* BeZn<sub>2</sub>O<sub>3</sub> in #44: DFT (PBEsol) formation energy -1.86 eV/atom
* NiAs-type SnCu in P63/mmc: TM volume 18.0 Å³/atom [measured: volume = 19.33 Å³/atom (diffraction)]
* B<sub>3</sub>N<sub>2</sub>As in #156: hybrid DFT (HSE06) density of states within about 0.2 eV of the Fermi level 0.050 states/eV per atom
* CaSn<sub>2</sub>Se<sub>3</sub> in #71: DFT (LDA) volume 25.6 Å³/atom
* PtCu3 in Pm-3m, +2.4% biaxial strain in the (001) plane, other dimensions held: DFT (LDA) density of states within about 0.2 eV of the Fermi level 0.494 states/eV per atom, mean Fermi velocity 5.477 10⁵ m/s
* Ca4Sn2Se5S in C2: DFT (LDA) energy of mixing from Ca2SnS3 and Ca2SnSe3 in the Immm structure 4.107 meV/atom
* Ca<sub>6</sub>HfSe<sub>5</sub>S<sub>3</sub> in #42: r²SCAN+D3(BJ) volume 25.6 Å³/atom
* SrLaF5 in C2/c: HISS+SOC (remark: doubtful) hole mass (harmonic mean over directions) 2.277 m_e
* BaGeSb in P-6m2, on the lattice of BaGeAs: DFT (PBEsol) density of states within about 0.2 eV of the Fermi level 0.521 states/eV per atom, Drude plasma energy (mean over directions) 5.186 eV, Drude plasma energy (in the basal plane) 5.685 eV, Drude plasma energy (along c) 4.005 eV, resistivity times mean free path, ρλ (mean over directions) 14.27 10⁻¹⁶ Ω m², resistivity times mean free path, ρλ (in the basal plane) 12.60 10⁻¹⁶ Ω m²
* Ir<sub>2</sub>RhCu in #99: DFT (PBEsol) resistivity at 300 K 6.7 μΩ cm
* Sc<sub>2</sub>GeS in #194: HISS lowest optical phonon at the zone centre (negative if imaginary) 68.79 cm⁻¹
* ScIn<sub>2</sub>N<sub>3</sub> in #71: mTASK calculated band gap 1.62 eV
* MnAu2 in I4/mmm: DFT (r2SCAN) magnetic moment 1.41 μB/atom [measured: saturation moment per atom = 1.16 μB (tetragonal, in a saturating field, field-induced ferromagnetic state, extrapolated to infinite field and 0 K, magnetization)]
* Sr<sub>2</sub>Au in #64: DFT (r2SCAN) density of states within about 0.2 eV of the Fermi level 0.787 states/eV per atom
* In2SeI4 in I4/mmm: optB88-vdW elastic Debye temperature 113.3 K
* RbPbI3 in Pnma: DFT (PBEsol) mean electronic relative permittivity 5.109, long-wavelength refractive index (mean over directions) 2.260 [measured: RbPbI3 (Pnma): electronic permittivity = 4.82 (film, refractive index from interference)]
* BTaO<sub>4</sub> in #216: HSEsol electron effective mass 0.65 m_e
* LaHfNi<sub>2</sub> in #38: GAM formation energy -0.10 eV/atom
* GeHf<sub>3</sub>C<sub>3</sub>Sn in #38: PET-OMat-S (machine-learned potential) (remark: doubtful: the cell is unstable against strain in DFT) bulk modulus 96 GPa
* Nb<sub>2</sub>Ta in #12: DFT (PBEsol) (remark: doubtful: it relaxed to a cell whose proportions differ from the given one's by over 8%) elastic Debye temperature 255.9 K
* Pb3SnO in Pm-3m, on the lattice of Ca3SnO: hybrid DFT (HSE06) (remark: without LO-TO splitting) highest zone-center phonon 156 cm-1
* MoCu in #38: LAK (remark: doubtful: it includes the strain energy of another functional's geometry) formation energy 0.34 eV/atom
* ordered In<sub>0.8</sub>Ga<sub>0.2</sub>P in #82, uniaxial strain ε = -3% along [100]: N12-SX calculated smallest direct gap 1.718 eV [measured: unstrained In0.8Ga0.2P (alloy, F-43m): band gap = 1.54 eV (single crystal, 300 K, direct, absorption)]
* Ti2AlC in R-3m: r²SCAN+rVV10 density of states within about 0.2 eV of the Fermi level 0.326 states/eV per atom, mean Fermi velocity 4.354 10⁵ m/s
* Pb<sub>3</sub>SnO<sub>6</sub> in #148: DFT (r2SCAN) volume 14.4 Å³/atom
* MnCo4Pd in P2/m: PET-OMat-S (machine-learned potential) lowest optical phonon at the zone centre (negative if imaginary) 78.81 cm⁻¹
* AuAl<sub>3</sub>As<sub>2</sub>Se<sub>2</sub> in #115: v2-sregTM electron effective mass 0.13 m_e
* KLi<sub>2</sub>Ag<sub>2</sub>NBr<sub>2</sub> in #166: DFT (r2SCAN) volume 20.2 Å³/atom
* Zr<sub>3</sub>Au<sub>2</sub>Cd in #123: hybrid DFT (HSE06) (remark: without LO-TO splitting) highest zone-center phonon 170 cm-1
* Mn<sub>3</sub>Ni in #221: PET-OMAD-S (machine-learned potential) longitudinal speed of sound in a polycrystal 7.419 km/s, transverse speed of sound in a polycrystal 4.237 km/s, elastic Debye temperature 646.4 K
* TiW<sub>2</sub> in #164: hybrid DFT (HSE06) (remark: doubtful: it includes the strain energy of another functional's geometry) formation energy -0.04 eV/atom
* ScGaAlN3 in Imm2, -3% biaxial strain in the (001) plane, other dimensions held: B1WC calculated band gap 2.64 eV